Calculated properties

PBE gives PbSi3 (space group R3m) (on the lattice of SnSi3) a density of states within about 0.2 eV of the Fermi level of 0.112 states/eV per atom.

AM05 gives B27-TiB (biaxially strained by -0.8% in the (001) plane) a density of states within about 0.2 eV of the Fermi level of 0.495 states/eV per atom.

PBEsol predicts that YPt5 (space group P6/mmm) (remark: doubtful) has a density of states within about 0.2 eV of the Fermi level of 0.631 states/eV per atom.

PBE gives Na2PbSnO4 (space group P-6m2) (P = 5 GPa) a density of states within about 0.2 eV of the Fermi level of 0.114 states/eV per atom.

PBEsol predicts that Ga4Sb3P (space group P-43m) has a density of states within about 0.2 eV of the Fermi level of 0.018 states/eV per atom.

LDA (VWN) predicts that MoGeSi (space group I4mm) ((001)-plane biaxial strain: +2%, cell clamped out of plane) (remark: doubtful) has a density of states within about 0.2 eV of the Fermi level of 0.132 states/eV per atom.

r2SCAN predicts that Ti2Ni (space group I4/mcm) has a density of states within about 0.2 eV of the Fermi level of 1.331 states/eV per atom.

PBEsol gives high-temperature LaIr2Si2 (uniaxial [001] strain of +2%) (remark: doubtful) a density of states within about 0.2 eV of the Fermi level of 0.618 states/eV per atom.

AM05 predicts that TiTaVSi6 (space group P2) (biaxially strained by -2% in the (001) plane) has a density of states within about 0.2 eV of the Fermi level of 0.273 states/eV per atom, an energy relative to the unstrained cell of 16.84 meV/atom and a mean in-plane stress, positive in tension of -10.28 GPa.

PBEsol predicts that ZrZnP (space group P-62m) has a density of states within about 0.2 eV of the Fermi level of 0.572 states/eV per atom.

PBEsol gives Co5Pd (space group Cm) (spins ferromagnetic) a density of states within about 0.2 eV of the Fermi level of 0.856 states/eV per atom, a spin polarisation near the Fermi level of -66.61 % and a largest spin moment on one atom of 1.766 μB.

r2SCAN+rVV10 predicts that hcp Zn has a density of states within about 0.2 eV of the Fermi level of 0.171 states/eV per atom and a mean Fermi velocity of 15.26 10⁵ m/s.

PBEsol gives Pt2MgCoO4 (space group P2/m) (remark: doubtful: the average over energy may be far from the value at the Fermi level itself, and can even change the other way) a density of states within about 0.2 eV of the Fermi level of 0.596 states/eV per atom.

r2SCAN gives Ge2Ga2Te5 (space group P-3m1) (biaxially strained by +3% in the (0001) plane) (remark: doubtful) a density of states within about 0.2 eV of the Fermi level of 0.322 states/eV per atom.

PBE predicts that Ir3Cu5 (space group Cmm2) has a density of states within about 0.2 eV of the Fermi level of 0.697 states/eV per atom.

PBE predicts that beta-Nb2N ((0001)-plane biaxial strain: -3.6%, cell clamped out of plane) (remark: doubtful: the k-mesh, or the interpolation on it, may be too coarse) has a density of states within about 0.2 eV of the Fermi level of 0.340 states/eV per atom.

PBEsol predicts that gamma-TiCu (space group P4/nmm) has a density of states within about 0.2 eV of the Fermi level of 0.602 states/eV per atom and a mean Fermi velocity of 3.935 10⁵ m/s.

Experimentally, Sr2FeWO6 (P21/c) has an ordered moment of 3.86 μB (for Fe, 10 K, neutron powder diffraction). PBE gives Sr2FeWO6 (space group Fm-3m) a density of states within about 0.2 eV of the Fermi level of 0.189 states/eV per atom, a spin polarisation near the Fermi level of -100 % and a largest spin moment on one atom of 3.714 μB.

PW91 gives In2SbAlN4 (space group I-4) (using the In2GaAlN4 cell parameters) a density of states within about 0.2 eV of the Fermi level of 0.135 states/eV per atom.

AM05 predicts that Pb2ZrNbO6 (space group P4/mmm) has a density of states within about 0.2 eV of the Fermi level of 0.443 states/eV per atom.

rev-vdW-DF2 gives Ti2RuCu (space group P21/m) a density of states within about 0.2 eV of the Fermi level of 0.820 states/eV per atom.

PW91 gives Hf2S (space group P6_3/mmc) (biaxially strained by +1.5% in the (11-20) plane) a density of states within about 0.2 eV of the Fermi level of 0.447 states/eV per atom.

AM05 gives a two-dimensional structure of NbMoS3Se (biaxial in-plane strain ε = +1%) a density of states within about 0.2 eV of the Fermi level of 0.538 states/eV per atom.

PBEsol predicts that BaNb3O6 (space group R3m) (+1% uniaxial strain along [0001], other dimensions held) has a density of states within about 0.2 eV of the Fermi level of 0.366 states/eV per atom, an energy relative to the unstrained cell of 1.444 meV/atom and a uniaxial stress, positive in tension of 3.672 GPa.